{"compound": "Cr3Si-type Nb₃Si", "method": "GGA-PBE", "density of states within about 0.2 eV of the Fermi level [states/eV per atom]": 1.290}
{"compound": "PdTe2", "space_group": "P-3m1", "system": "-1.5% uniaxial strain along [11-20]", "observed": "unstrained PdTe2 (P-3m1): plasma energy 4.5 eV (in the basal plane, 10 K, infrared reflectivity)", "method": "r²SCAN", "density of states within about 0.2 eV of the Fermi level [states/eV per atom]": 0.456, "mean Fermi velocity [10⁵ m/s]": 6.537, "Drude plasma energy (mean over directions) [eV]": 5.288, "resistivity times mean free path, ρλ (mean over directions) [10⁻¹⁶ Ω m²]": 14.18, "energy relative to the unstrained cell [meV/atom]": 1.442, "uniaxial stress, positive in tension [GPa]": -1.240}
{"compound": "NbMo₃", "space_group": "P2/m, no. 10", "method": "LDA (VWN)", "density of states within about 0.2 eV of the Fermi level [states/eV per atom]": 0.503, "mean Fermi velocity [10⁵ m/s]": 7.322}
{"compound": "Ir₂B", "space_group": "Fm-3m, no. 225", "method": "GGA-PBE", "density of states within about 0.2 eV of the Fermi level [states/eV per atom]": 0.962, "mean Fermi velocity [10⁵ m/s]": 6.403}
{"compound": "W3Nb2", "space_group": "I4/mmm", "method": "AM05", "density of states within about 0.2 eV of the Fermi level [states/eV per atom]": 0.507}
{"compound": "TaCu₂Ga", "space_group": "Fm-3m, no. 225", "method": "rSCAN", "remark": "doubtful", "density of states within about 0.2 eV of the Fermi level [states/eV per atom]": 0.404}
{"compound": "YTe", "space_group": "P-6m2, no. 187", "method": "r²SCAN", "density of states within about 0.2 eV of the Fermi level [states/eV per atom]": 1.285, "mean Fermi velocity [10⁵ m/s]": 2.811, "Drude plasma energy (mean over directions) [eV]": 3.679, "Drude plasma energy (in the basal plane) [eV]": 3.786, "Drude plasma energy (along c) [eV]": 3.456, "resistivity times mean free path, ρλ (mean over directions) [10⁻¹⁶ Ω m²]": 13.02}
{"compound": "TaW₃", "space_group": "Pm-3m, no. 221", "system": "constrained to the TaCo₃ lattice", "method": "AM05", "density of states within about 0.2 eV of the Fermi level [states/eV per atom]": 0.982, "mean Fermi velocity [10⁵ m/s]": 4.953}
{"compound": "VZn₃", "space_group": "Pm-3m, no. 221", "method": "rSCAN", "density of states within about 0.2 eV of the Fermi level [states/eV per atom]": 0.469, "mean Fermi velocity [10⁵ m/s]": 3.831}
{"compound": "Pt", "method": "PBEsol+SOC", "density of states within about 0.2 eV of the Fermi level [states/eV per atom]": 1.581, "mean Fermi velocity [10⁵ m/s]": 4.060}
{"compound": "α-Ti", "space_group": "P6₃/mmc, no. 194", "system": "3 GPa", "observed": "Ti (P63/mmc) at ambient pressure: plasma energy 2.52 eV (Drude fit by eye to infrared optical constants)", "method": "GGA-PBEsol", "density of states within about 0.2 eV of the Fermi level [states/eV per atom]": 1.036, "Drude plasma energy (mean over directions) [eV]": 4.031, "Drude plasma energy (in the basal plane) [eV]": 3.993, "Drude plasma energy (along c) [eV]": 4.108, "resistivity times mean free path, ρλ (mean over directions) [10⁻¹⁶ Ω m²]": 11.12, "resistivity times mean free path, ρλ (in the basal plane) [10⁻¹⁶ Ω m²]": 12.16}
{"compound": "TaMo3N4", "space_group": "P-6m2", "method": "GGA-PBE", "density of states within about 0.2 eV of the Fermi level [states/eV per atom]": 0.338}
{"compound": "RhIn3", "space_group": "Pm-3m", "method": "r²SCAN", "remark": "doubtful", "density of states within about 0.2 eV of the Fermi level [states/eV per atom]": 0.667}
{"compound": "Zn3In2", "space_group": "R-3m", "method": "GGA-PBE", "density of states within about 0.2 eV of the Fermi level [states/eV per atom]": 0.282}
{"compound": "C15 CaAl₂", "method": "DFT-LDA", "density of states within about 0.2 eV of the Fermi level [states/eV per atom]": 0.468}
{"compound": "Nb", "observed": "plasma energy 7.21 eV (from infrared Drude fit, optical), product of resistivity and mean free path 3.7 10⁻¹⁶ Ω m² (the empirical constant of Goodman and Kuhn)", "method": "GGA-PBEsol", "density of states within about 0.2 eV of the Fermi level [states/eV per atom]": 1.482, "mean Fermi velocity [10⁵ m/s]": 5.728, "Drude plasma energy (mean over directions) [eV]": 9.413, "resistivity times mean free path, ρλ (mean over directions) [10⁻¹⁶ Ω m²]": 3.843}